First-principles data

Formula & Symmetry & Case & Functional & Remark & Result & lab value \\
\hline
ZnLiPS$_{4}$ & I$\bar{4}$ & - & GGA-PBEsol & - & volume 20.8 Å³ per atom & volume = 20.96 Å³/atom (diffraction) \\
HgCd$_{2}$La$_{3}$ & P$\bar{3}$m1 & - & PET-MAD-S 1.6 (machine-learned potential) & - & transverse speed of sound in a polycrystal 1.251 km/s; elastic Debye temperature 135.5 K & - \\
YGa2 & P6/mmm & +3.6% biaxial strain in the (0001) plane & GGA-PBEsol & - & lattice constant a 4.310 Å; lattice constant c 3.738 Å; density 6.306 g/cm³; mean distance to the nearest neighbour 2.696 Å; shortest distance from Y to its first shell of neighbours 3.112 Å; longest distance from Y to its first shell of neighbours 3.112 Å & unstrained YGa2 (P6/mmm): a = 4.217, c = 4.111 Å (diffraction) \\
Li2GeN2 & I4/mmm & - & PET-MAD-S 1.6 (machine-learned potential) & - & energy of formation -0.22 eV per atom & - \\
SnSi$_{3}$ & Fmm2 & +0.5% biaxial strain in the (001) plane & LDA & - & volume 24.5 Å³ per atom & - \\
B3N2Sb & I-4m2 & - & PET-OMAD-S (machine-learned potential) & - & energy of formation -0.05 eV per atom & - \\
TiWCo6 & P-6m2 & - & GGA-PBEsol & - & elastic constant C33 538.5 GPa; elastic constant C44 127.6 GPa; Poisson's ratio (Hill average) 0.278; longitudinal speed of sound in a polycrystal 6.545 km/s; transverse speed of sound in a polycrystal 3.631 km/s; elastic Debye temperature 540.4 K & - \\
ZnCdS$_{2}$ & P$\bar{4}$m2 & +1.2% biaxial strain in the (001) plane & Stillinger-Weber (force field) & - & energy relative to the unstrained cell 2.484 meV/atom; mean in-plane stress, positive in tension 1.480 GPa & - \\
Al$_{2}$InP$_{2}$Sb & I$\bar{4}$m2 & - & GGA-PBE & - & mean electron mass 0.13 electron masses & - \\
GaAs & - & - & LDA & - & theoretical band gap 0.45 eV & band gap = 1.42 eV (300 K, bulk) \\
rock-salt ZrC & Fm$\bar{3}$m & +1.5% biaxial strain in the (001) plane & GGA-PBEsol & - & resistivity from phonons at 300 K (in the basal plane) 18.73 μΩ cm; resistivity from phonons at 300 K (along c) 17.07 μΩ cm; electron-phonon coupling constant λ 0.188; electrons' mean free path at 300 K 19.61 nm & unstrained ZrC (Fm-3m): resistivity = 42 μΩ cm (298 K), resistivity = 68 μΩ cm \\
CuNa$_{2}$KO$_{2}$ & I4mm & at 4 GPa & LDA & doubtful & mean electron mass 0.93 electron masses & - \\
CuLaS$_{2}$ & R$\bar{3}$m & - & GGA-PBEsol & - & lowest optical phonon at the zone centre (negative if imaginary) 68.76 cm⁻¹ & - \\
NiAs-type ScTe & - & -2.4% uniaxial strain along [0001] & MACE-MPA-0 (machine-learned potential) & - & energy relative to the unstrained cell 2.272 meV/atom; uniaxial stress, positive in tension -1.233 GPa & - \\
RbH & Fm$\bar{3}$m & on the lattice of KH & GGA-PBE & without LO-TO splitting & top optical phonon 557 cm⁻¹ & - \\
hcp Na & - & - & GGA-PBEsol & - & volume 36.4 Å³ per atom & volume = 37.81 Å³/atom (5 K, diffraction) \\
zinc-blende ZnS & - & at 3 GPa & AM05 & - & mean electron mass 0.18 electron masses & ZnS (cubic, F-43m) at ambient pressure: electron mass = 0.34 m_e \\
CoZrP & F$\bar{4}$3m & - & GGA-PBEsol & without LO-TO splitting & top optical phonon 303 cm⁻¹ & - \\
TiLu$_{3}$N$_{4}$ & Pm$\bar{3}$m & - & GGA-PBEsol & doubtful & density of states within about 0.4 eV of the Fermi level 0.182 states/eV per atom & - \\
Al$_{3}$Cu & Cmmm & - & GGA-PBEsol & - & transverse speed of sound in a polycrystal 3.274 km/s; elastic Debye temperature 444.7 K & - \\
AlAgTi$_{2}$ & I4/mmm & - & LDA & - & net moment 0.00 μB per atom & - \\
BN & Fmm2 & at 4 GPa & LDA & - & mean electron mass 0.43 electron masses & - \\
AlScN$_{2}$ & P$\bar{4}$m2 & - & r²SCAN & - & energy of formation -1.61 eV per atom & - \\
Ge & - & - & GGA-PBE & without LO-TO splitting & top optical phonon 275 cm⁻¹ & highest zone-centre phonon = 300.7 cm⁻¹ (diamond, single crystal, 298 K, Raman scattering) \\